Calculations on ZrTi₃Si₃Ge in #6 (+0.8% biaxial strain in the (001) plane) with PET-OMat-S (machine-learned potential) yield an elastic strain energy of 1.552 meV per atom and a mean in-plane stress σ∥ (positive = tensile) of 1.915 GPa. Calculations on LiFeHf₂O₆ (lithium iron hafnium oxide) in #38 with DFT (r2SCAN) (remark: not the ground state) yield a net magnetization of 0.50 μB per atom. Calculations on TaNbAsP in #44 (-2% biaxial strain in the (001) plane) with MACE-MPA-0 (machine-learned potential) yield a V/N of 16.2 A^3/atom. With PET-MAD-S 1.6 (machine-learned potential), we obtain for YScGaN3 in C2/m a lowest optical phonon frequency at Γ (imaginary shown as negative) of -168.1 cm^-1. Calculations on a sheet of GeSb₂Te₄ with HSE06@PBE (remark: doubtful) yield an IP of 4.75 eV. Calculations on a sheet of MgY₂H₈ (magnesium yttrium hydride) with DFT (LDA) yield an E_vac − E_CBM of 4.43 eV. Calculations on Pb2BiTaO6 in Amm2 (+0.8% biaxial strain in the (001) plane) with r2SCAN+rVV10 yield a theoretical energy gap of 2.02 eV. With DFT (LDA), we obtain for LaNdO₃ (lanthanum neodymium oxide) in #156 (+1.6% biaxial strain in the (0001) plane) a V/N of 15.0 A^3/atom. Calculations on WS3 in P4/nmm with PET-OMAD-S (machine-learned potential) (remark: without LO-TO splitting) yield a highest phonon wavenumber at q = 0 (without LO–TO splitting) of 539 cm^-1. Calculations on NaHZnSiO4 in P212121 with PET-OMAD-S (machine-learned potential) yield a V/N of 11.6 A^3/atom. Calculations on intermetallic AgCu₂Al₂ in #160 with AM05 yield a V/N of 14.0 A^3/atom. With DFT (PBEsol), we obtain for HfSi₃O₈ in #65 a V/N of 9.1 A^3/atom. Calculations on BaSeO₄ in #216 with DFT (PBEsol) yield a CBM effective mass of 0.43 mₑ. With DFT (r2SCAN), we obtain for WReS₂Se₂ in #187 a net magnetization of 0.12 μB per atom. Calculations on MnCoB₂ (manganese cobalt boride) in #31 (+0.8% uniaxial strain along [100]) with DFT (PBE) yield a net magnetization of 0.48 μB per atom. Measurements on unstrained Co0.5Mn0.5B (alloy, Pnma) find a saturation moment per atom of 0.4245 μB (VSM). Calculations on WO3 in Pm-3m (+2% biaxial strain in the (001) plane) with GW (G0W0@PBE) yield a theoretical minimum direct band gap of 1.746 eV. Experimentally, unstrained WO3 (P21/c) has a smallest direct gap of 3.5 eV (direct optical gap, photoelectrochemical).